Computed values

Mo4Se7S (space group Cm), on the lattice of Zr4Se7S / rVV10 / magnetic moment: 0.01 μB/atom
Mo6WCo (space group C2/m) / DFT-r2SCAN (remark: not the ground state) / magnetic moment: 0.28 μB/atom
PdVGeSi (space group Pmn2_1), cell parameters taken from HfPdGeSi / DFT-PBEsol / magnetic moment: 0.25 μB/atom
RhIrSrO6 (space group P312) / DFT (LDA) / magnetic moment: 0.00 μB/atom
NiFe2V (space group R-3m) / PBEsol+SOC / magnetic moment: 1.12 μB/atom
Pt3V (space group Pm-3m), uniaxial strain ∥ [001]: +1.5% / WC (remark: doubtful) / magnetic moment: 0.32 μB/atom [experimental value: unstrained Pt3V (Cu3Au type, Pm-3m): saturation moment per atom = 0.0253 μB (atomically ordered)]
TiSrF5 (space group C2/c) / PBEsol+SOC / magnetic moment: 0.14 μB/atom
CuAu-I-type MnPt / SCAN / magnetic moment: 0.00 μB/atom
FeLaF6 (space group Fm-3m), -0.8% isotropic strain within the (110) plane / DFT-PBEsol / magnetic moment: 0.62 μB/atom
paramontroseite VO2 (space group Pnma), (010)-plane biaxial strain: +2.4%, cell clamped out of plane / HSE12s / magnetic moment: 0.33 μB/atom
TiGe (space group P-6m2), cell parameters taken from SnGe / rev-vdW-DF2+SOC / magnetic moment: 0.25 μB/atom
CuAgF6 (space group R-3), -1.2% isotropic strain within the (11-20) plane / DFT-PBEsol / magnetic moment: 0.00 μB/atom
L12 FeNi3 / DFT-PBEsol / magnetic moment: 1.18 μB/atom [experimental value: saturation moment per atom = 1.2 μB (Cu3Au type, 0 K, ordered state)]
ordered Ta0.5Nb0.5Co5 (space group C2/m) / DFT (LDA) / magnetic moment: 0.74 μB/atom
VMoS3Te (space group P3m1) / rVV10+SOC / magnetic moment: 0.13 μB/atom
Mn3Mo2Si (space group R-3m), cell parameters taken from Nb2Mn3Si / DFT-PBEsol / magnetic moment: 0.70 μB/atom
SnGaCo2Fe8 (space group I4/mmm) / DFT-PBEsol / magnetic moment: 1.63 μB/atom
AlAu2Ce (space group Fm-3m), cell parameters taken from CeAu2In / DFT-PBEsol / magnetic moment: 0.13 μB/atom
L10 PtCo (space group P4/mmm), uniaxial strain ∥ [110]: -1.2% / DFT-PBEsol / magnetic moment: 1.10 μB/atom [experimental value: unstrained PtCo (P4/mmm): net moment = 1.2 μB/atom]
Ni4RuTa (space group F-43m) / DFT-PBEsol / magnetic moment: 0.18 μB/atom
AuNi2Pt3 (space group P4/mmm), at 7.5 GPa / DFT-HSE06 / magnetic moment: 0.52 μB/atom
PtNO2F6 (space group Cmmm), at 6 GPa / HSE06+D3(BJ) / magnetic moment: 0.10 μB/atom
GaZnTiCa (space group F-43m), cell parameters taken from CaScZnGa / DFT-PBEsol / magnetic moment: 0.27 μB/atom
SrMn2Bi2 (space group P-3m1) / r2SCAN+SOC (remark: not the ground state) / magnetic moment: 1.97 μB/atom
Ir4Mn (space group I4/m) / DFT-HSE06 (remark: not the ground state) / magnetic moment: 0.75 μB/atom
VWTe4 (space group R3m) / DFT-r2SCAN / magnetic moment: 0.17 μB/atom
RuPbF6 (space group R-3) / BEEF-vdW / magnetic moment: 0.25 μB/atom
MoYO3 (space group Pnma), uniaxial ε_[001] = +2.4%, ε⊥ = 0 / DFT-HSE06 (remark: not the ground state) / magnetic moment: 0.60 μB/atom
IrFe3Sc2 (space group R-3m) / DFT (LDA) / magnetic moment: 0.74 μB/atom
CoNiAg (space group I4mm) / DFT-r2SCAN / magnetic moment: 0.86 μB/atom
CuNi3 (space group R-3m) / DFT-r2SCAN / magnetic moment: 0.50 μB/atom
ilmenite TiNiO3 / r2SCAN0 (remark: not the ground state) / magnetic moment: 0.40 μB/atom [experimental value: saturation moment per atom = 0.446 μB (in a saturating field, 1.5 K, pulsed-field magnetisation)]